Compound  Space group  System  Functional  Remark  Result  lab value
Ge7Si4Sn  Pm  neutral Ge vacancy (site 4 of 7), cell size N_atoms = 24  TPSS  -  calculated gap between filled and empty levels 0.000 eV  -
MgNi2Si2  I4/mmm  Zn at the Si position, 1 in every 10 substituted  LDA  -  density of states within about 0.4 eV of the Fermi level 0.467 states/eV per atom  -
Li2SiSe3  Cmc21  -  PBEsol  doubtful  hole mass (harmonic mean over directions) 1.027 m_e  -
B1 NSc  -  neutral N self-interstitial, 32-atom supercell, Sc-rich conditions  PET-OMat-S (machine-learned potential)  -  defect formation energy 7.76 eV  -
Ca5S6Sr  C2/m  -  PBEsol  -  bulk modulus 60 GPa  -
C2GeInSc4  P-6m2  neutral Sc-on-Ge antisite, 32-atom supercell, referenced to the pure elements  MS-B86bl  doubtful: it includes the strain energy of another functional's geometry  defect formation energy 1.91 eV  -
ScPdP  P-62m  (10-10) surface, 5.7 Å film  r²SCAN+SOC  -  work function 3.25 eV  -
Cl6Cu2Mo  R3  2D sheet, 1 ML  MS0  -  net moment 0.22 μB per atom  -
BiPd4Pt4  I4/mmm  (100) slab, 12.7 Å thick layer  rev-vdW-DF2  doubtful: it includes the strain energy of another functional's geometry  surface energy 1.98 J/m²  -
Ge5Si2Sn5  Pm  Al at the Ge position (next to 2 Ge and 2 Sn), 1 in every 10 substituted  r2SCAN  -  substitution energy 0.11 eV  -
GdGe2MnO7  Cmme  neutral interstitial Ar, cell size N_atoms = 44  PBEsol  -  largest shift of a host atom 0.176 Å  -
CaAuIn  Pnma  -  PET-OMAD-S (machine-learned potential)  -  volume 23.3 Å³ per atom  volume 23.72 Å³/atom (diffraction)